DFT results

HSE06+D3 run on C7H9N (No. 15) finished: computed smallest direct gap = 5.077 eV
SevenNet-0 (machine-learned potential) run on Ga3Al2N2As3 (Cm) finished: formation energy = -0.30 eV per atom
r2SCAN+rVV10 run on SnTe3 (No. 129), relaxed from P4/nmm finished: volume = 31.6 Å³ per atom
DFT (r2SCAN) run on SnZrO3 (P4mm), -1% uniaxial strain along [110] (remark: doubtful) finished: mean distance to the nearest neighbour = 2.094 Å
B3LYP run on Li3Y3Pd2PtSi3 (No. 44) finished: computed band gap = 1.30 eV
hybrid DFT (HSE06) run on Ge2HfSiO8 (No. 47), lattice fixed to that of Ge2TiSiO8 finished: computed smallest direct gap = 3.736 eV
rev-vdW-DF2 run on TaPt3Se6Te2 (No. 156) finished: formation energy = -0.41 eV per atom
r2SCAN+D3(BJ) run on C4HN5 (No. 14), biaxially strained by +2.4% in the (010) plane finished: lattice constant a = 6.124 Å, lattice constant b = 10.64 Å, lattice constant c = 7.694 Å, density = 1.582 g/cm³, mean distance to the nearest neighbour = 1.196 Å, shortest distance from N to its first shell of neighbours = 1.022 Å; vs experimental value: C4HN5 (P21/c): a = 6.016, b = 11.217, c = 7.562 Å (single crystal, 200 K, single-crystal X-ray diffraction, on the paper's own axes)
MS-PBEl run on Zr6IrSb2 (P-62m), -1.2% biaxial strain in the (0001) plane finished: density of states within about 0.2 eV of the Fermi level = 0.831 states/eV per atom
DFT (r2SCAN) run on Ni7Ga (I4/mmm) (remark: doubtful; without LO-TO splitting) finished: highest zone-center phonon = 296 cm⁻¹
r2SCAN+SOC run on MgY2Zn2Cd2 (No. 2), P-1 configuration, 43% heteroatomic pairs finished: density of states within about 0.4 eV of the Fermi level = 0.562 states/eV per atom
HSE06+D3(BJ) run on C18H8N4O2 (No. 12), -2% uniaxial deformation along [100] finished: computed smallest direct gap = 2.780 eV
PET-OMat-S (machine-learned potential) run on Ta5W4 (No. 164) finished: lowest optical phonon at the zone centre (negative if imaginary) = 89.23 cm⁻¹
hybrid DFT (HSE06) run on BaZnHgGa2 (Imm2) finished: bulk modulus = 46 GPa
DFT (PBEsol) run on Sb3Cl14Br (No. 87) finished: computed band gap = 0.79 eV
DFT (r2SCAN) run on BaMn2Pb2 (No. 139) finished: density of states within about 0.2 eV of the Fermi level = 0.265 states/eV per atom, largest spin moment on one atom = 4.155 μB
DFT (r2SCAN) run on Pb2HfSnO6 (P4/mmm) finished: density = 9.736 g/cm³, mean distance to the nearest neighbour = 2.211 Å, lattice constant a = 4.109 Å, lattice constant c = 8.157 Å, mean distance from the Sn site to its 6 nearest neighbours = 2.045 Å
PET-OMat-S (machine-learned potential) run on Ga3AlBSb5 (No. 160) finished: lowest optical phonon at the zone centre (negative if imaginary) = 33.66 cm⁻¹
PET-MAD-S 1.6+D3(BJ) (machine-learned potential) run on MgZn4Se4Te (No. 44), biaxially strained by -2.4% in the (001) plane finished: volume = 23.6 Å³ per atom
DFT (r2SCAN) run on AlFe (No. 221) (remark: doubtful: it relaxed to a cell whose proportions differ from the given one's by over 8%) finished: volume = 12.5 Å³ per atom; vs experimental value: volume 12.32 Å³/atom (diffraction)
SevenNet-0 (machine-learned potential) run on WMo3N4 (No. 12) finished: formation energy = -0.42 eV per atom
DFT (r2SCAN) run on BaPt3Cu2 (P6/mmm), -2.4% uniaxial strain along [0001] finished: volume = 17.9 Å³ per atom
PET-OMat-S (machine-learned potential) run on TiAg2Al (No. 123) finished: shear modulus (Hill average) = 30.18 GPa, Young's modulus (Hill average) = 82.44 GPa, elastic constant C11 = 127.1 GPa, elastic constant C12 = 78.25 GPa, elastic constant C13 = 99.39 GPa, elastic constant C33 = 113.8 GPa
DFT (PBEsol) run on RbAuF6 (No. 148) finished: lowest optical phonon at the zone centre (negative if imaginary) = 62.75 cm⁻¹, mean electronic relative permittivity = 2.537, long-wavelength refractive index (mean over directions) = 1.593, birefringence (extraordinary less ordinary index) = 0.033
HLE16 run on C12H20CoN2O12 (No. 12), at 2 GPa finished: magnetic moment = 0.06 μB per atom
DFT (r2SCAN) run on TiHf5NiPt (Pmm2) finished: density = 13.37 g/cm³, mean distance to the nearest neighbour = 2.701 Å, lattice constant a = 5.328 Å, lattice constant b = 5.351 Å, lattice constant c = 5.202 Å, mean distance from the Hf site to its 14 nearest neighbours = 3.076 Å
DFT (LDA) run on Pb2SSe (P4/mmm) finished: volume = 25.8 Å³ per atom
DFT (PBEsol) run on Ti8CoZn3 (No. 123) finished: volume = 15.2 Å³ per atom
WC run on Li2CdSTe (P3m1), +4.5% biaxial strain in the (0001) plane, other dimensions held finished: hole mass (harmonic mean over directions) = 0.370 m_e, energy relative to the unstrained cell = 21.69 meV/atom, mean in-plane stress, positive in tension = 3.346 GPa
DFT (r2SCAN) run on ZrPd8 (No. 139) finished: density of states within about 0.2 eV of the Fermi level = 0.884 states/eV per atom
G0W0+BSE run on Ba2SnTiO6 (No. 225), -3% uniaxial deformation along [110] finished: binding energy of the lowest direct exciton = 0.740 eV, energy of the lowest bright exciton = 4.435 eV, refractive index at 589 nm with excitons = 2.289
DFT (PBEsol) run on NiIrPt4Al8 (No. 10) finished: bulk modulus = 173 GPa